How well do first-principles methods describe Sc2CrC3 (Pbam)?

### Volume
| source | value | notes |
|---|---|---|
| measured | 11.17 Å³/atom | diffraction |
| r²SCAN | 11.13 Å³/atom | calculated |